{"compound": "Ga2SeTe2", "space_group": "R-3m, No. 166", "method": "PBE+D3", "calculated E_gap [eV]": 0.00, "lab value": "Ga2SeTe2 (defect zincblende with ordered vacancy planes, F-43m): band gap = 1.22 eV (optical transmission and reflectance)"}
{"compound": "Rb3CrBr6", "space_group": "I4/mmm, No. 139", "method": "PBEsol", "calculated E_gap [eV]": 1.31}
{"compound": "Lu2ScNb", "space_group": "Pmm2", "method": "LAK", "calculated E_gap [eV]": 0.00}
{"compound": "Ta3V8W", "space_group": "R3m, No. 160", "system": "+2.4% (0001) biaxial strain, out-of-plane dimension fixed", "method": "PBE", "calculated E_gap [eV]": 0.00}
{"compound": "Hf2Sn2Se3S5", "space_group": "Cm, No. 8", "system": "+4.5% shear, axes [010] and [100]", "method": "HSE06", "remark": "doubtful: the step to a band edge, which was taken from another method's bands, may not hold here", "calculated E_gap [eV]": 0.00}
{"compound": "cubic Rb2SnI6", "method": "HSE06@PBE", "calculated E_gap [eV]": 0.83}
{"compound": "WO3", "space_group": "Pm-3m, No. 221", "system": "(001)-plane biaxial strain: -1%", "method": "PBEsol", "calculated E_gap [eV]": 0.53, "lab value": "unstrained WO3 (phase not stated): band gap = 2.8 eV (orthorhombic)"}
{"compound": "HfSiO4", "space_group": "Fmmm, No. 69", "system": "ε_[010] = -2.4%, uniaxial", "method": "r2SCAN", "calculated E_gap [eV]": 4.84, "lab value": "unstrained HfSiO4 (amorphous): band gap = 6.0 eV"}
{"compound": "Sc2InAlN4", "space_group": "P4/mmm, No. 123", "method": "PBE", "calculated E_gap [eV]": 0.91}
{"compound": "Sn4Se3STe4", "system": "sheet, +2% biaxial strain in its plane", "method": "PBE", "calculated E_gap [eV]": 0.00}
{"compound": "2H-WTe2", "space_group": "P63/mmc", "method": "HSE06", "calculated E_gap [eV]": 1.19, "lab value": "WTe2 (1T', 6-layer polytype): band gap = 0.06 eV (quantum spin Hall monolayer on bilayer graphene/6H-SiC, scanning tunneling spectroscopy)"}
{"compound": "1T-SnSe2", "space_group": "P-3m1", "system": "+1.8% shear strain between [1-100] and [0001]", "method": "TASK", "calculated E_gap [eV]": 1.33, "lab value": "unstrained SnSe2 (P-3m1): band gap = 1.0 eV"}
{"compound": "CoB", "space_group": "Pnma, No. 62", "system": "under 2.5 GPa", "method": "PBEsol", "calculated E_gap [eV]": 0.00, "lab value": "CoB (Pnma) at ambient pressure: band gap = 0 eV (a metal, no gap)"}
{"compound": "La2MnTiO6", "space_group": "Fm-3m, No. 225", "method": "r2SCAN", "remark": "doubtful: so small a gap may close between the k-points", "calculated E_gap [eV]": 0.03}
{"compound": "Al4P3As", "space_group": "Pm, No. 6", "method": "HSE06@PBE", "calculated E_gap [eV]": 2.14}
{"compound": "MgZnO2", "space_group": "P4/mmm, No. 123", "system": "ε_[110] = -3%, uniaxial", "method": "HSE06@PBE", "calculated E_gap [eV]": 3.53, "lab value": "Mg0.5Zn0.5O (alloy): band gap = 4.5 eV (film, metastable solid solution)"}
{"compound": "K2BiNbO6", "space_group": "Fm-3m, No. 225", "method": "PBE", "remark": "doubtful", "calculated E_gap [eV]": 0.16}
{"compound": "BaSrTi2O6", "space_group": "P4/mmm, No. 123", "system": "under 6 GPa", "method": "GW (G₀W₀@PBE)", "calculated E_gap [eV]": 3.18, "lab value": "Ba0.5Sr0.5TiO3 (alloy, Pm-3m): optical gap = 3.05 eV (film, spin-coated at 5500 rpm on Si(100), annealed 850 C, reflectance Tauc plot)"}
{"compound": "Fe3IrPtNi", "space_group": "P4mm, No. 99", "system": "in the unit cell of Fe3CoPtNi", "method": "PBEsol", "calculated E_gap [eV]": 0.00}
{"compound": "InBNAs", "space_group": "P3m1, No. 156", "method": "revTPSS", "calculated E_gap [eV]": 0.00}
{"compound": "CsAu3Se2", "space_group": "P-3m1, No. 164", "method": "HSE06@PBE", "calculated E_gap [eV]": 2.83}
{"compound": "Fe2AsCl", "system": "2D form, ε = +1.6% along the shortest lattice translation, zero transverse strain", "method": "PBE", "calculated E_gap [eV]": 0.00}
{"compound": "ZnSnO3", "space_group": "R3c", "system": "+3% biaxial strain in the (0001) plane", "method": "HSE06@PBE", "calculated E_gap [eV]": 2.43, "lab value": "unstrained ZnSnO3 (R3c): band gap = 3.4 eV"}
{"compound": "Ga2NAs", "space_group": "P-4m2, No. 115", "system": "+3.38% shear, axes [100] and [001]", "method": "WC", "calculated E_gap [eV]": 0.00}